Calculated properties

| formula | space group | case | experiment | theory | remark | highest optical phonon frequency at Γ [cm-1] |
|---|---|---|---|---|---|---|
| Mg₆GeO₈ | Fm-3m | under biaxial strain of -1.5% in the (001) plane | - | PBEsol | without LO-TO splitting | 609 |
| Co4Si | I4/m | -1.5% uniaxial strain along [001], other dimensions held | - | r2SCAN | without LO-TO splitting | 333 |
| cubic spinel cadmium indium oxide | - | under biaxial strain of -1.2% in the (111) plane | - | PBEsol | without LO-TO splitting | 593 |
| Cu₂CdSiSe₄ | Pmn2₁ | +1% uniaxial deformation along [100] | - | PET-OMat-S (machine-learned potential) | without LO-TO splitting | 390 |
| AgIn₂AlF₆ | Fm-3m | - | - | PBEsol | without LO-TO splitting | 557 |
| Sn₂Pb₃Se₂Te₃ | R3m | uniaxially strained by -2.4% along [1-100], zero transverse strain | - | MACE-MPA-0 (machine-learned potential) | without LO-TO splitting | 155 |
| monoclinic nitrogen(IV) oxide | - | under an applied pressure of 2 GPa | NO2 (Im-3) at ambient pressure: highest zone-centre phonon = 1724 cm⁻¹ (Raman) | rVV10 | without LO-TO splitting | 1687 |
| NbPt4 | I4/m | - | - | PBEsol | without LO-TO splitting | 180 |
| tungsten dinitride | P-6m2 | - | - | r2SCAN | without LO-TO splitting | 1083 |
| ZrMo2O8 | Pmn21 | -1% uniaxial strain along [001] | - | r2SCAN | without LO-TO splitting | 1016 |
| stannic selenide | R-3m | under an applied pressure of 3 GPa | - | rVV10 | without LO-TO splitting | 228 |
| Sc₂RuCd₂ | I4/mmm | constrained to the Sc₂RuZn₂ lattice | - | HSE06 | without LO-TO splitting | 352 |
| ordered Ag₂Te₀.₅Se₂.₅ | I4/m | - | - | SevenNet-l3i5 (machine-learned potential) | without LO-TO splitting | 139 |
| CaCu₂Te₂ | P-3m1 | - | - | HSE06 | without LO-TO splitting | 195 |
| Ir₃CuAl₄ | P4/mmm | constrained to the Co₃CuAl₄ lattice | - | SevenNet-0 (machine-learned potential) | without LO-TO splitting | 441 |
| CsNaZnO₂ | C2/c | - | - | r2SCAN+D3(BJ) | without LO-TO splitting | 517 |
| ordered GaP₀.₂₅As₀.₂₅Sb₀.₅ | P-4m2 | constrained to the In₄PAsSb₂ lattice | - | SevenNet-l3i5 (machine-learned potential) | without LO-TO splitting | 238 |
| RbSbTe₂ | R3m | - | - | PET-MAD-S 1.6 (machine-learned potential) | without LO-TO splitting | 145 |
| Ta₂NbWRu₂ | Cmmm | - | - | HSE06 | without LO-TO splitting | 242 |
| Cs₂AuBr | Fm-3m | - | - | vdW-DF3-opt2 | without LO-TO splitting | 77 |
| VPdGeSi | Pmn2₁ | - | - | PBEsol | without LO-TO splitting | 386 |
| B3 aluminum monophosphide | - | +1.2% uniaxial deformation along [111] | unstrained AlP (F-43m): zone-centre TO phonon = 13.2 THz | r2SCAN+D3(BJ)-ATM | without LO-TO splitting | 442 |
| Mg₂Al₂S₂Se₃ | P-3m1 | - | - | PET-OMat-S+D3(BJ) (machine-learned potential) | without LO-TO splitting | 583 |
| MgScCu | Cmcm | - | - | PBEsol | without LO-TO splitting | 344 |
| Ba₂Au₃Si | Pmm2 | - | - | r2SCAN | without LO-TO splitting | 313 |
| Fe₂CoNiPd₄P₄ | I-42m | +6.75% [100]/[001] shear strain | - | PBEsol | without LO-TO splitting | 463 |
| BaHBrCl | Pm | under biaxial strain of -1% in the (001) plane | - | r2SCAN | without LO-TO splitting | 4374 |
| Mg₃GeS₄ | I-42m | - | - | SevenNet-0 (machine-learned potential) | without LO-TO splitting | 292 |
| Ba₄CuZn | P4/mmm | - | - | HSE06 | without LO-TO splitting | 102 |
| FrRb2TaO4 | I-42m | on the lattice of FrK2TaO4 | - | HISS | without LO-TO splitting | 889 |
| SrPtH₂ | R-3m | - | - | PET-MAD-S 1.6 (machine-learned potential) | without LO-TO splitting | 2086 |
| carbon dioxide | P4₂/mnm | under an applied pressure of 6 GPa | CO2 (alpha-CO2 (cubic), Pa-3): highest zone-centre phonon = 2344 cm⁻¹ (film, 65 K, infrared transmission spectroscopy) | PET-MAD-S 1.6+D3(BJ) (machine-learned potential) | without LO-TO splitting | 2317 |